1. Ba2 O6 Ta1 Zr1 [P4/mmm, tetragonal]: MACE-MPA-0 (machine-learned potential) lowest optical phonon at the zone centre (negative if imaginary) 72.74 cm⁻¹
2. In1 Nb6 Sn1 [Pm-3, cubic]: MACE-MPA-0 (machine-learned potential) lowest optical phonon at the zone centre (negative if imaginary) 74.41 cm⁻¹
3. HfTaNb2C4 [C2/m]: MACE-MPA-0 (machine-learned potential) lowest optical phonon at the zone centre (negative if imaginary) 107.0 cm⁻¹
4. zincblende GaAs [F-43m, cubic], uniaxial strain ∥ [110]: +3%, transverse dimensions constant: GFN1-xTB (tight binding) lowest optical phonon at the zone centre (negative if imaginary) 194.3 cm⁻¹
5. ordered Ga₀.₅Al₀.₅N [P4/mmm, tetragonal], +0.8% (001) biaxial strain: PBEsol lowest optical phonon at the zone centre (negative if imaginary) 214.6 cm⁻¹, mean electronic relative permittivity 6.569, long-wavelength refractive index (mean over directions) 2.563, birefringence (extraordinary less ordinary index) -0.015; vs experiment: Ga0.5Al0.5N (alloy, P63mc): electronic permittivity = 4.4 (film, in the basal plane, infrared ellipsometry)
6. Pd3Al [Pm-3m]: PET-OMat-S (machine-learned potential) lowest optical phonon at the zone centre (negative if imaginary) 113.2 cm⁻¹
7. Al2 As1 Ga2 Sb3 [R3m, rhombohedral]: PBEsol lowest optical phonon at the zone centre (negative if imaginary) 38.41 cm⁻¹
8. Al1 As3 Ga2 [Imm2, orthorhombic], -1.6% (001) biaxial strain: PBEsol lowest optical phonon at the zone centre (negative if imaginary) 71.89 cm⁻¹
9. TiSiC2 [P63mc]: CHGNet 0.3.0 (machine-learned potential) lowest optical phonon at the zone centre (negative if imaginary) -53.44 cm⁻¹
10. CuAu-ordered Ga2AsSb [P-4m2]: PBEsol lowest optical phonon at the zone centre (negative if imaginary) 57.67 cm⁻¹
11. B1 Ga1 N2 [P-4m2, tetragonal]: PBEsol lowest optical phonon at the zone centre (negative if imaginary) 337.1 cm⁻¹
12. cubic K₃Sb [Fm-3m, cubic], external pressure of 4 GPa: PBE lowest optical phonon at the zone centre (negative if imaginary) 89.38 cm⁻¹
13. TaWS4, sheet, +1.5% uniaxial strain in its plane, at right angles to a shortest lattice vector, other dimensions held: PBEsol lowest optical phonon at the zone centre (negative if imaginary) 111.5 cm⁻¹
14. ordered W₀.₅Mo₀.₅O₃ [P4mm, tetragonal]: PBE lowest optical phonon at the zone centre (negative if imaginary) -171.0 cm⁻¹
15. In2AlN2Sb [Imm2]: AM05 lowest optical phonon at the zone centre (negative if imaginary) 64.64 cm⁻¹
16. Hf1 O6 Sr2 Ti1 [Amm2, orthorhombic]: MACE-MPA-0 (machine-learned potential) lowest optical phonon at the zone centre (negative if imaginary) 69.45 cm⁻¹
17. Na1 O2 Sb1 [P4mm, tetragonal], +2% (110) biaxial strain, out-of-plane dimension fixed: PBEsol lowest optical phonon at the zone centre (negative if imaginary) 177.7 cm⁻¹
18. Na2 Rb2 S3 Se3 [Cm, monoclinic]: PBE lowest optical phonon at the zone centre (negative if imaginary) -34.42 cm⁻¹
19. marcasite-type RuAs₂, +0.5% axial strain in the [010] direction: WC lowest optical phonon at the zone centre (negative if imaginary) 128.1 cm⁻¹
20. Co1 Cu1 W4 [R-3m, rhombohedral]: EAM (force field) (remark: doubtful: it relaxed to a cell whose proportions differ from the given one's by over 8%) lowest optical phonon at the zone centre (negative if imaginary) 64.75 cm⁻¹
21. Hf1 N3 Zr2 [Immm, orthorhombic]: SevenNet-l3i5 (machine-learned potential) lowest optical phonon at the zone centre (negative if imaginary) 121.0 cm⁻¹
22. O2 Se1 Sr3 [P-3m1, trigonal]: MACE-MPA-0+D3(BJ) (machine-learned potential) lowest optical phonon at the zone centre (negative if imaginary) 74.55 cm⁻¹
23. hcp Fe [P6₃/mmc, hexagonal], +2.25% (10-10) biaxial strain: SevenNet-0 (machine-learned potential) lowest optical phonon at the zone centre (negative if imaginary) 111.0 cm⁻¹
24. Cu1 I2, two-dimensional structure: r2SCAN lowest optical phonon at the zone centre (negative if imaginary) 56.99 cm⁻¹
25. Nd1 O6 Sr1 Ta1 Zn1 [F-43m, cubic]: MACE-MPA-0 (machine-learned potential) (remark: not the ground state) lowest optical phonon at the zone centre (negative if imaginary) -257.3 cm⁻¹
26. rutile TiO₂ [P4₂/mnm, tetragonal], [100]–[001] shear strain: +1.5%: PBEsol (remark: doubtful) lowest optical phonon at the zone centre (negative if imaginary) 68.90 cm⁻¹
27. Mg1 N2 Sn1 [P3m1, trigonal]: PBEsol lowest optical phonon at the zone centre (negative if imaginary) 126.5 cm⁻¹
28. ordered GaP₀.₂₅As₀.₇₅ [Pmm2, orthorhombic]: GFN1-xTB (tight binding) lowest optical phonon at the zone centre (negative if imaginary) 60.57 cm⁻¹
29. V1 Zn3 [Pm-3m, cubic], -1.5% (001) biaxial strain: WC lowest optical phonon at the zone centre (negative if imaginary) 168.2 cm⁻¹
30. trigonal Te [P3₂21, trigonal], uniaxial strain ∥ [1-100]: -4.5%, transverse dimensions constant: LDA lowest optical phonon at the zone centre (negative if imaginary) 73.57 cm⁻¹
31. Al1 B3 P4 [P-43m, cubic]: r2SCAN lowest optical phonon at the zone centre (negative if imaginary) 229.5 cm⁻¹
32. ordered AlP₀.₅Sb₀.₅ [R3m, rhombohedral], -1.5% (10-10) biaxial strain: PET-OMAD-S (machine-learned potential) lowest optical phonon at the zone centre (negative if imaginary) 64.61 cm⁻¹